First-principles data

compound, symmetry, case, theory, result, experiment
cubic KCaF3, Pm-3m, -, GGA-PBE, m_e* 0.57 m₀, -
tetragonal K2PdF4, P4/mmm, -, GGA-PBEsol, heat of formation -2.17 eV/atom, -
B2 TiRu, Pm-3m, -, GGA-PBEsol, cell length a 3.046 Å; D_calc 8.755 g/cm³; nearest-neighbor distance averaged over all atoms 2.638 Å, a = 3.06 Å
cubic Na4BrCl3, Pm-3m, -, PET-OMAD-S (machine-learned potential), "polycrystalline shear modulus in the Voigt-Reuss-Hill approximation 14.54 GPa; Young's modulus (Voigt–Reuss–Hill average) 36.36 GPa; highest phonon frequency at q = 0 for the cell used in the calculation 195.0 1/cm; E_mix (ref. NaCl and NaBr, both Fm-3m) 8.963 meV per atom; polycrystalline Poisson's ratio ν (Hill average) 0.250; longitudinal wave velocity of the polycrystalline aggregate 4.184 km s⁻¹", -
C, Fd-3m, -, GGA-PBE, average volume per atom 5.7 Å^3/atom, "volume 5.67 Å³/atom (303 K, diffraction)"
tetragonal RuNiSi2, P4/mmm, -, PET-OMat-S (machine-learned potential), average volume per atom 12.0 Å^3/atom, -
tetragonal CaPd2P2, I4/mmm, same cell size and shape as SrPd2P2, GGA-PBEsol, "nearest-neighbor distance averaged over all atoms 2.516 Å; ⟨d_NN⟩ (Ca site, 16-fold coordination) 3.192 Å", -
sellaite (MgF2), -, uniaxial [001] strain of +2%, GGA-PBEsol, cell length a 4.615 Å; c-axis length 3.125 Å; D_calc 3.109 g/cm³; nearest-neighbor distance averaged over all atoms 1.984 Å; d_min(F–first shell) 1.984 Å; longest F bond length in the first coordination shell 2.019 Å, "unstrained MgF2 (P42/mnm): a = 4.628 Å (X-ray diffraction), density 3.18 g/cm³ (Irtran-1)"